Calculated properties

| compound | space group | case | theory | remark | result | experimental value |
|---|---|---|---|---|---|---|
| C2 In1 Y3 | Pmmn | - | r2SCAN meta-GGA | - | compression modulus 64 GPa | - |
| Ag3 Br1 Ru4 Te9 | P21 | gap: HSE06, wavelength: 365, period: 100, width: 30, height: 150 | Meep, on r2SCAN+rVV10 | - | wire-grid polarizer extinction ratio at 365 nm 43.4 dB; WGP transmittance at 365 nm 62 % | - |
| MgGa2N2 | P3m1 | - | r2SCAN meta-GGA | - | rigidity modulus 60 GPa; modulus of elasticity 156 GPa | - |
| La1 N3 Nb2 O3 Sr1 | P1 | (100) facet | r2SCAN meta-GGA | - | surface energy σ 1.30 J/m² | - |
| O6 Ta2 Yb1 | Pnma | - | r2SCAN meta-GGA | - | average volume per atom 12.3 Å³ per atom | - |
| Ni2 O15 V8 | C2/c | - | r2SCAN meta-GGA | - | maximum local magnetic moment 1.51 Bohr magnetons; μ_0M 0.48 T; abs(P(E_F)) 100 %; energy gain of the FM state over the most stable alternative spin configuration -43 meV per magnetic atom | - |
| tetragonal BiOI | P4/nmm | - | HSE06 hybrid DFT | - | calculated smallest direct gap 2.64 eV | smallest direct gap = 1.94 eV (298 K, optical absorption) |
| Mg1 Na2 Te2 | Cmc21 | - | r2SCAN meta-GGA | - | formation energy from the elements -1.11 eV atom⁻¹ | - |
| Cs6 O1 | Fd-3m | - | PBEsol, harmonic | relaxed again to a volume 8% smaller than its try's | PBEsol frequency of the lowest zone-center optical mode (imaginary given as negative) -6 1/cm; highest Γ-point phonon frequency without LO-TO splitting (PBEsol) 255 1/cm; PBEsol highest phonon frequency ω_max 255 1/cm | - |
| Al3 B1 C7 Zr6 | R3m | - | r2SCAN meta-GGA | - | compression modulus 201 GPa | - |
| O1 Pb1 Ra3 | R-3 | (10-14) facet | r2SCAN meta-GGA | - | surface energy σ 0.15 J/m² | - |
| SrVO3 | C2221 | - | r2SCAN meta-GGA | - | ρ 5.18 g/cm³; energy relative to the most stable decomposition products 56 meV per atom; cohesive energy E_c 5.98 eV atom⁻¹; DOS(E_F) 0.24 per eV per atom | - |
| Al2 Ge3 Os2 Ru1 | P-4n2 | - | r2SCAN, harmonic | - | lowest zone-center optical phonon frequency from r2SCAN (imaginary modes shown as negative) 15 1/cm; r2SCAN maximum zone-center phonon frequency without the nonanalytic correction 459 1/cm; lowest cell-doubling phonon frequency (r2SCAN, negative if imaginary) 32 1/cm; softest unstable phonon frequency calculated with the r2SCAN functional (negative, or 0 if there is none) 0 1/cm; r²SCAN maximum phonon frequency ω_max 459 1/cm; average phonon frequency (r2SCAN) 213 1/cm | - |
| In6Se3S4 | R3 | - | r2SCAN meta-GGA | - | net magnetization 0.00 μ_B/atom | - |
| Ta2CoNi4 | C2/m | gap: HSE06, wavelength: 365, period: 100, width: 30, height: 150 | Meep, on PBEsol | - | wire-grid polarizer extinction ratio at 365 nm 40.0 dB; WGP transmittance at 365 nm 66 % | - |
| Be7 Hg1 Te10 Zn2 | P-4m2 | - | r2SCAN+rVV10 | - | formation energy from the elements -0.42 eV atom⁻¹ | - |
| C4 Hf12 Mg3 N12 Y1 | Im-3m | - | r2SCAN meta-GGA | - | ρ_ph(300 K) along the best-conducting direction (r2SCAN) 17.84 μΩ-cm; ρ_max/ρ_min over crystal directions in r2SCAN 1.00; r2SCAN electron-phonon resistivity at 77 K in the Ziman approximation 1.74 μΩ-cm; temperature coefficient of the phonon-limited resistivity at 300 K in r2SCAN 0.469 % per K; Drude relaxation time at 300 K (r2SCAN) 11.1 fs; intraband plasma energy at the r2SCAN level 4.96 eV | - |
| C2 N7 Na5 | I4/mmm | - | r2SCAN meta-GGA | - | net magnetization 0.00 μ_B/atom | - |
| Co2Al9 | P21/c | - | r2SCAN meta-GGA | - | average volume per atom 14.7 Å³ per atom | - |
| Al1 S1 Si2 | P-3m1 | temperature: 300 | r2SCAN+D4 | - | phonon thermal conductivity κ_ph in the direction where it is highest, from the Boltzmann equation with r2SCAN at 300 K 43.83 W/(m K); mean κ_lat at 300 K with no phonon–isotope scattering (r2SCAN phonon BTE) 30.82 W/(m K); four-phonon scattering fraction for heat-carrying modes at 300 K from the Boltzmann transport equation with r2SCAN 5.8 %; phonon mean free path at which the normalized cumulative κ_L reaches 0.5 (BTE with r2SCAN, T = 300 K) 79.2 nm; phononic thermal conductivity κ_ph parallel to the crystallographic a axis at 300 K from the BTE at the r2SCAN level 43.83 W/(m K); r2SCAN lattice thermal conductivity κ_L in the b direction at 300 K from the phonon Boltzmann equation 43.83 W/(m K) | - |
| Au3 H2 Pt1 | Cmcm | - | r2SCAN+D4 | - | energy relative to the most stable decomposition products 12 meV per atom; DOS(E_F) 0.18 per eV per atom | - |
| LiYH4 | I41/a | - | r2SCAN meta-GGA | - | formation energy from the elements -0.55 eV atom⁻¹ | - |
| Li5 O5 Sb1 | C2/m | - | r2SCAN meta-GGA | - | average volume per atom 9.9 Å³ per atom | - |
| Co2OsGe4 | I4122 | - | r2SCAN meta-GGA | - | ρ 9.56 g/cm³; cohesive energy E_c 4.75 eV atom⁻¹; DOS(E_F) 0.026 per eV per atom | - |
| Lu2 O4 Sr1 | Cmcm | - | r2SCAN meta-GGA | - | net magnetization 0.00 μ_B/atom | - |
| δ1-MoN | - | - | r2SCAN meta-GGA | - | average volume per atom 10.1 Å³ per atom | MoN (P63mc): volume = 10.01 Å³/atom (diffraction) |
| K1 O3 Sb1 | R-3 | temperature: 300 | Boltzmann equation in PET-MAD, on a structure that the potential relaxed and DFT didn't | - | relative coherence contribution to the lattice thermal conductivity at 300 K (BTE, machine-learned potential) 3.32 %; fraction of the scattering of heat-carrying phonons arising from four-phonon (4ph) processes at 300 K in a Boltzmann transport calculation with a machine learning interatomic potential (MLIP) 4.6 %; phonon MFP at 50% of cumulative κ_L at 300 K from the Boltzmann transport equation with an MLIP 39.0 nm; κ_L along a at 300 K (MLIP, BTE) 7.93 W/(m K); κ_L along b at 300 K (BTE, MLIP) 7.93 W/(m K); lattice thermal conductivity κ_L in the c direction at 300 K from the phonon BTE with a machine learning interatomic potential 2.95 W/(m K) | - |
| hafnon (HfSiO4) | - | gap: G0W0 | r2SCAN with the gap of G0W0 from r2SCAN, with independent particles | - | largest principal refractive index in the long-wavelength limit 1.85; Wemple–DiDomenico oscillator energy 13.4 eV | - |
| Cd1 S1 Se1 Zn1 | R3m | - | HSE06 hybrid DFT | - | calculated smallest direct gap 2.15 eV; ρ 4.93 g/cm³; energy relative to the most stable decomposition products 36 meV per atom | Cd0.5Zn0.5S0.5Se0.5 (wurtzite, P63mc): band gap = 2.43 eV (film, 300 K, optical transmission) |
| Al2 Cu1 | P4/mmm | - | r2SCAN+rVV10 | - | net magnetization 0.00 μ_B/atom | - |
| Al1 Au1 O2 | Pna21 | - | r2SCAN+rVV10 | - | formation energy from the elements -1.88 eV atom⁻¹ | - |
| Nb7 Zr1 | P4/mmm | (103) facet | r2SCAN meta-GGA | - | surface energy σ 2.17 J/m² | - |